According to r2SCAN, tetragonal intermetallic CoCu2 [#139] has a theoretical band gap Eg of 0.0 eV. According to PBE, cubic cesium silver titanium fluoride (Cs2AgTiF6) [#225] has a theoretical band gap Eg of 0.0 eV. According to HSE06@PBE, α-GaHO2 [#62] has a theoretical band gap Eg of 5.4 eV. Measurements on GaHO2 (α, orthorhombic, Pnma) find an optical gap of 5.27 eV (direct allowed, sol-gel film on quartz annealed at 300 C, UV-VIS absorption). At the PBE+D3(BJ) level, a 2D slab of tetradymite-type Sb2SeTe2 (3 ML) shows a theoretical band gap Eg of 0.2 eV. In experiments on bulk Sb2SeTe2 (R-3m), the band gap is 0.34 eV (296 K, optical transmission). At the PBE level, monoclinic tantalum palladium selenide (Ta2PdSe6) [#12] shows a theoretical band gap Eg of 0.0 eV. Measurements on it find a band gap of 0 eV (a metal, no gap). According to HSE06, the (11-20) surface of SnGeSeTe [R3m] (6.4 Å film) has a theoretical band gap Eg of 0.9 eV. According to r2SCAN, the (11-20) surface of Al2CS [R3m] (6.9 Å film) has a theoretical band gap Eg of 1.4 eV. According to LDA, ScAl3O6 [Cm] has a theoretical band gap Eg of 4.2 eV. At the LDA level, the (110) surface of B2 ZrRu [Pm-3m] (9.1 Å film) shows a theoretical band gap Eg of 0.0 eV. According to LDA, a sheet of SnPtS4 [P2/m] (3 layers) has a theoretical band gap Eg of 1.0 eV. At the HSE06 level, a (110)-oriented orthorhombic Br2Cl4Cs2Ti surface [#44] (t_film = 18.0 Å) shows a theoretical band gap Eg of 2.9 eV. According to HSE03, tetragonal O8SiTiZr2 [#119] has a theoretical band gap Eg of 4.9 eV. At the LDA level, a 2D slab of trigonal SSeSn [#164] (4 ML) shows a theoretical band gap Eg of 0.7 eV. When SSeSn (alloy, P-3m1) is measured, the band gap is 1.59 eV (nanostructure, diffuse reflectance). According to PBE0@PBE, a sheet of InAlSeTe [P3m1] (3 layers) has a theoretical band gap Eg of 1.8 eV. According to PBE0@PBE, monoclinic MoSTe [#8] has a theoretical band gap Eg of 1.7 eV. According to HSE06@PBE, a (100) slab of orthorhombic gallium aluminum nitride (GaAlN2) [#31] (t_film = 4.8 Å) has a theoretical band gap Eg of 2.7 eV.